We ran revPBE+D3 on a 2D form of lead iodide (PbI2) (two layers, parallel, I over a deeper I) and found that its calculated lowest direct bandgap is 2.585 eV.

When VGeO4 in P-421m (2 + 2 superlattice) is calculated with GGA-PBEsol, the calculated energy gap is 0.00 eV.

We ran LDA on Sc2TaNbO8 in P2 (1 + 1 superlattice) and found that its cell volume per atom is 11.1 Å³/atom.

We ran SevenNet-l3i5 (machine-learned potential) on Y3GaC in Pm-3m and found that its cell volume per atom is 23.1 Å³/atom.

When LaScAl2O6 in P4/mmm (2 + 2 superlattice) is calculated with HSEsol, the calculated energy gap is 3.13 eV.

We ran PET-OMat-S (machine-learned potential) on NbVW2Ge4Si4 in Pmma (2 + 2 superlattice) and found that its Hill shear modulus is 126.4 GPa, its polycrystalline Young's modulus (Hill) is 303.7 GPa, its polycrystalline Poisson's ratio ν (Hill average) is 0.201, its isotropic aggregate VP is 6.256 km s⁻¹, its aggregate shear-wave velocity VS is 3.826 km s⁻¹ and its Debye characteristic temperature from elastic data is 514.0 K.

When TaNb5N6 in P-62m is calculated with SevenNet-0 (machine-learned potential), the cell volume per atom is 10.9 Å³/atom.

We ran PET-OMAD-S (machine-learned potential) on PdPtTe2 in P21/m and found that its cell volume per atom is 22.2 Å³/atom.

We ran PW91 on NaAgAuAs in Amm2 (1 + 1 superlattice) and found that its calculated energy gap is 0.00 eV.

We ran r2SCAN+rVV10 on a sheet of ScGe2SbS5 (remark: doubtful) and found that its conduction band minimum below the vacuum level is 5.59 eV.

When Mg2SeS in P4/mmm (1 + 1 superlattice) is calculated with r²SCAN, the crystal density is 3.494 g cm⁻³, the avg. NN distance rNN is 2.665 Å, the a-axis lattice constant is 3.773 Å, the length of lattice vector c is 5.330 Å, the mean bond length at the Se site for 6-fold coordination is 2.667 Å and the mean bond length at the S site for 6-fold coordination is 2.667 Å.

When Th2N2BrCl in P21/m (2 + 2 superlattice) is calculated with GGA-PBEsol (remark: doubtful), the harmonic mean of the directional hole effective masses is 1.121 m_0.

We ran PBE+D3 on a 2D form of bismuth selenide (Bi2Se3) (two layers, parallel, Se over Se) and found that its calculated energy gap is 0.68 eV.

We ran r²SCAN on a sheet of InSbSe2Te (two layers, parallel, Te over a deeper Se) (remark: doubtful) and found that its conduction band minimum below the vacuum level is 5.76 eV.

When a sheet of NbS2 (two layers, parallel, S over a deeper S) is calculated with LDA, the DOS within ~0.2 eV of EF is 0.578 states/eV per atom.

We ran PBE+D3(BJ) on Mg2Zn2S3Te in Pmm2 and found that its harmonic mean of the directional hole effective masses is 0.586 m_0.

We ran PBE+D3(BJ) on a sheet of Bi3N4 (two layers, turned 180°, N over Bi) and found that its DOS within ~0.2 eV of EF is 0.568 states/eV per atom and its binding energy per unit area between the two layers is 0.882 J/m^2.

When NbCr2RuCN in Pm (2 + 2 superlattice) is calculated with GGA-PBEsol (remark: doubtful: a missing or small moment may come from starting with too little spin, or none), the DOS within ~0.4 eV of EF is 0.686 states/eV per atom.

When Nb2CO in R-3m is calculated with r²SCAN (remark: doubtful: it includes the strain energy of another functional's geometry), the formation energy is -1.35 eV atom⁻¹.

When HfZrTaNbSe8 in Pm (2 + 2 superlattice) is calculated with r2SCAN+D3(BJ), the DOS within ~0.4 eV of EF is 0.410 states/eV per atom.

When In2Al2As2BiSb in Pmm2 (1 + 1 superlattice) is calculated with GGA-PBEsol, the formation energy is -0.12 eV atom⁻¹.

We ran PBE+D3 on InBAl2Sb2AsP in Pmm2 (1 + 1 superlattice) and found that its DOS within ~0.4 eV of EF is 0.062 states/eV per atom.

We ran LDA on full-Heusler TiCo2Sn (remark: doubtful: it includes the strain energy of another functional's geometry) and found that its formation energy is -0.42 eV atom⁻¹. Measurements on it find a formation enthalpy of -154 kJ/mol (powder, 298 K, high-temperature direct synthesis calorimetry).

When cubic double perovskite Sr2ZnMoO6 is calculated with LDA, the a-axis lattice constant is 7.817 Å, the crystal density is 6.015 g cm⁻³, the avg. NN distance rNN is 2.079 Å and the mean bond length at the Sr site for 12-fold coordination is 2.764 Å.